Simulation summary

1. CHf$_{2}$N (space group R-3m, rhombohedral), W incorporated on the Hf sublattice, 1 in every 14 substituted: AM05 (remark: doubtful: it includes the strain energy of another functional's geometry) substitution energy 2.82 eV
2. indium gallium nitride (InGaN$_{2}$) (space group Cm, monoclinic): PBEsol lattice constant a 12.44 Å, lattice constant b 3.342 Å, lattice constant c 7.949 Å
3. (100) SSeSn$_{2}$ surface (space group Pmn2$_{1}$, orthorhombic), film 8.2 angstroms in thickness: PBEsol mean distance to the nearest neighbour 2.624 Å, distance between the film's outermost nuclei 6.376 Å, shortest distance between two atoms 2.499 Å
4. (110) face-centered cubic gold surface, film 8.7 angstroms in thickness: PBEsol surface energy 1.23 J/m²; vs measured: Au (fcc, Fm-3m): mean surface energy 1.4 J/m²
5. intermetallic CoNi (space group R-3m, rhombohedral), neutral Co antisite on the Ni site, Ni-rich limit, 32-atom supercell: r²SCAN formation energy -0.05 eV
6. TiPtSi2 (space group Pmn21): PBEsol density of states within about 0.2 eV of the Fermi level 0.429 states/eV per atom
7. titanium niobium carbide (TiNbC$_{2}$) (space group R-3m, rhombohedral): WC density of states within about 0.4 eV of the Fermi level 0.311 states/eV per atom
8. (010) GeLi$_{4}$O$_{6}$Si surface (space group Cm, monoclinic), film 14.2 angstroms in thickness: MACE-MPA-0 (machine-learned potential) surface energy 0.61 J/m²
9. C$_{6}$NbSi$_{5}$ (space group P3m1, trigonal), B incorporated on the C sublattice (site 3 of 6), with 4.17% boron: r²SCAN lattice constant a 3.117 Å, lattice constant c 15.73 Å, mean distance from the doped site to its 4 nearest neighbours 2.076 Å, change in volume per atom 0.412 %
10. C$_{2}$Mg$_{2}$O$_{3}$Se$_{3}$ (space group C2, monoclinic), F incorporated on the O sublattice (3-fold site), 1 in every 9 substituted: HSE06@PBE calculated gap between filled and empty levels 1.964 eV, net spin moment of the cell 1 μB, largest spin moment on one atom 0.267 μB
11. Cu2GaAlO4 (space group C2/m), neutral Cu vacancy, under +2.4% of biaxial strain in the (10-10) plane, 32-atom cell, from the pure elements: r²SCAN (remark: doubtful: it includes the strain energy of another functional's geometry) formation energy 1.24 eV
12. NaGaTe2 (space group I4/mcm), (101) surface, 13.0 Å film: PBEsol ionization energy 4.96 eV
13. magnesium zinc oxide (MgZnO$_{2}$) (space group Pmc2$_{1}$, orthorhombic): r2SCAN+D3(BJ)-ATM calculated widest gap near the Fermi level 2.686 eV, calculated gap between filled and empty levels 2.686 eV; vs measured: Mg0.5Zn0.5O (alloy): band gap 4.5 eV (film)
14. (001) intermetallic Nb$_{2}$W$_{3}$Mo$_{2}$ surface (space group C2/m, monoclinic), film 14.0 angstroms in thickness: PBE work function 4.02 eV
15. intermetallic NiPt (space group R-3m, rhombohedral): PBEsol volume 13.0 Å³ per atom
16. hafnium tin sulfide (HfSnS$_{4}$), (110)-cut slab, parent-cubic {100} orientation, thickness of about 8 Å, with replacement of the outermost sulfur by tellurium: HSE06@PBE calculated band gap 1.06 eV
17. hafnium niobium nitride (HfNb$_{3}$N$_{4}$) (space group Imm2, orthorhombic), (100) slab, film 4.5 angstroms in thickness: PBE mean distance to the nearest neighbour 2.044 Å, distance between the film's outermost nuclei 2.955 Å, shortest distance between two atoms 1.995 Å
18. NbW2SnS8 (space group P-6m2), neutral W vacancy, 36-atom cell: r2SCAN+rVV10 mean outward shift of the defect site's first shell of neighbours 0.089 Å, largest shift of a host atom 0.323 Å
19. geversite (platinum diantimonide): r²SCAN density of states within about 0.4 eV of the Fermi level 0.140 states/eV per atom
20. chromium silicon telluride, freestanding sheet: PBE lattice constant a 6.829 Å, height between the outermost atoms 3.447 Å
21. intermetallic Rb$_{2}$LiAu$_{3}$ (space group P-3m1, trigonal): PET-MAD-S 1.6 (machine-learned potential) formation energy -0.33 eV per atom
22. lead cadmium telluride (PbCdTe$_{2}$) (space group R-3m, rhombohedral), neutral Te antisite on the Cd site, calculated in a cell of 28 atoms: PBE density of states within about 0.4 eV of the Fermi level 0.272 states/eV per atom
23. (110) zinc-blende cadmium telluride surface, film 9.1 angstroms in thickness: PBEsol mean distance to the nearest neighbour 2.772 Å, distance between the film's outermost nuclei 7.394 Å, shortest distance between two atoms 2.765 Å
24. B$_{3}$N$_{2}$P (space group Imm2, orthorhombic): PET-OMat-S+D3(BJ) (machine-learned potential) formation energy -0.65 eV per atom
25. Ge$_{5}$Pb$_{2}$Si$_{5}$ (space group P3m1, trigonal), neutral Ge vacancy (site 5 of 5), 36-atom supercell, elemental reference states: PBEsol formation energy 2.20 eV
26. AsGa$_{2}$P (space group R3m, rhombohedral), Si incorporated on the As sublattice (site 1 of 2), 1 in every 8 substituted: PBE (remark: doubtful: it includes the strain energy of another functional's geometry) substitution energy 1.39 eV
27. Al$_{3}$Ga$_{3}$P$_{4}$Sb$_{2}$ (space group Cm, monoclinic): PBEsol density 3.989 g/cm³, mean distance to the nearest neighbour 2.404 Å, lattice constant a 13.29 Å, lattice constant b 4.013 Å, lattice constant c 11.34 Å, β of the conventional cell 115.2 °
28. Ge$_{5}$Si$_{4}$Sn (space group Cm, monoclinic), neutral Ge vacancy (site 3 of 5), calculated in a cell of 30 atoms: rev-vdW-DF2 density of states within about 0.4 eV of the Fermi level 0.207 states/eV per atom
29. H$_{3}$NaO$_{5}$Se (space group Cc, monoclinic): LDA (remark: doubtful) hole mass (harmonic mean over directions) 6.202 m_e
30. CSi$_{3}$ (space group Fmm2, orthorhombic), neutral Si vacancy (next to 1 C), C-rich limit, 32-atom supercell: PET-MAD-S 1.6 (machine-learned potential) formation energy 0.73 eV
31. Al3GaO6 (space group R3), Mo substituting for Al (site 3 of 3), 1 in 12: PBE0@PBE (remark: doubtful) calculated widest gap near the Fermi level 3.800 eV; vs measured: Al3GaO6 (alloy, R-3c): band gap 7.88 eV (film, XPS energy-loss onset)
32. As$_{3}$BIn$_{2}$ (space group P3m1, trigonal), Sn incorporated on the B sublattice, 1 in every 4, with +3% equibiaxial strain parallel to (0001) in the ordered crystal's frame: PBE (remark: doubtful: the cells may differ in a second way, such as a distortion that only some of them made, so their differences needn't come from the stated change) lattice constant c 10.12 Å, mean distance from the doped site to its nearest neighbour 2.624 Å, change in volume per atom 1.211 %